Cs2CdI2Cl2 [I4/mmm]
functional: r2SCAN+rVV10
crystallographic density Dx: 4.40 g/cm^3
E_compound − E_competing phases: -18 meV/atom
cohesive energy: 2.90 eV per atom

O12 Rb4 Sb1 Ta3 [Pm]
functional: DFT-r2SCAN
magnetization M: 0.00 μB per atom

perovskite-type RbNbO3 [Amm2]
functional: DFT-HSE06
magnetization M: 0.00 μB per atom

Li5 Nb5 O24 W3 [P1]
functional: DFT-r2SCAN
magnetization M: 0.00 μB per atom

Au1 S2 Ta1 [P-6m2]
functional: DFT-r2SCAN
theoretical Eg: 0.00 eV

Cs1 Ge4 H3 Se10 [R3]
functional: DD-r2SCANH with spin-orbit coupling
excess of the smallest direct bandgap over the fundamental bandgap at the DD-r2SCANH level: 0.12 eV

Cl1 F2 Si1 [P-1]
functional: r2SCAN+rVV10 with independent particles and HSE06's gap
independent-particle electronic dielectric constant: 2.70
Abbe number: 6.3
photovoltaic efficiency limit for an absorber thickness of 500 nm: 5.4 %
α at λ = 589 nm: 0.00 per μm

Li4BaAl [P6/mmm]
functional: DFT-r2SCAN
theoretical Eg: 0.00 eV

Cd3 Po1 Se2 [Imm2]
functional: DFT-r2SCAN
magnetization M: 0.00 μB per atom

NbSe2Br2 [C2/m]
functional: DFT-r2SCAN
hole effective mass in the heaviest direction: 5.41 m0
hole DOS mass: 3.41 m0
splitting between the top two valence bands at the VBM: 1.06 eV
smallest energy separation to the next band among states near the valence band maximum: 0.81 eV
intralayer anisotropy factor of me* (largest/smallest): 19.5
smallest principal electron effective mass in the layer plane: 0.38 m0

Ca2ZnN2 [I4/mmm]
functional: DFT-r2SCAN
m*_DOS,e: 4.93 m0
m*e along the lightest axis: 0.83 m0
energy separation to the next conduction band at the CBM: 3.12 eV
hole DOS mass: 2.11 m0
lowest hole effective mass in any crystal direction: 0.78 m0
hole effective mass in the heaviest direction: 4.41 m0

Be2 N2 Zn1 [I4/mmm]
functional: DFT-r2SCAN
m*_DOS,e: 1.44 m0
m*e along the lightest axis: 0.50 m0
heaviest principal electron mass: 0.57 m0
energy separation to the next conduction band at the CBM: 4.02 eV
hole DOS mass: 1.86 m0
lowest hole effective mass in any crystal direction: 1.04 m0

Ag1 I1 In2 Te3 [Cm]
functional: DFT-HSE06
theoretical Eg: 1.23 eV

Ba(SCN)2 [C2/c]
functional: DFT-r2SCAN
volume per atom: 21.8 Å³ per atom
measured: volume 21.29 Å³/atom (diffraction)

SrLaTl2As3 [P21/m]
functional: r2SCAN+rVV10
theoretical Eg: 0.00 eV

ordered Hf0.5Ti0.5N [R-3m]
functional: DFT-r2SCAN
volume per atom: 10.6 Å³ per atom

Na1 P1 Sn1 [P3m1]
functional: r2SCAN+rVV10
εs: 13.4

La3 Li1 S4 [Pm-3m]
functional: r2SCAN+rVV10
formation enthalpy: -2.29 eV per atom

Ac1 Al2 H1 [P3m1]
functional: DFT-HSE06
theoretical Eg: 0.33 eV

Na2Si3O7 (sodium trisilicate) [Cmc21]
functional: r2SCAN+rVV10
crystallographic density Dx: 2.47 g/cm^3
E_compound − E_competing phases: 13 meV/atom
cohesive energy: 5.87 eV per atom

Al1 Na1 S2 [I-42d]
functional: DFT-r2SCAN
maximum longitudinal piezoelectric stress coefficient: 0.56 C m⁻²
piezoelectric d coefficient for hydrostatic loading: 0.0 pC/N
maximum electromechanical coupling coefficient k_t²: 6.8 %
highest piezoelectric coupling k² for thickness-shear vibration: 30.6 %
maximum e31,f: 1.22 C m⁻²
maximum energy harvesting figure of merit e31,f²/ε: 18.4 GPa

PdBe5 [F-43m]
functional: DFT-PBEsol
electron-phonon resistivity at 300 K: 26.7 μΩ cm

Pt1 Si1 Zr1 [Pnma]
functional: r2SCAN+D4
volume per atom: 16.2 Å³ per atom
measured: volume 16.17 Å³/atom (295 K, diffraction)

Ga1 H5 Sr1 [P4/nmm]
functional: DFT-HSE06
theoretical Eg: 1.80 eV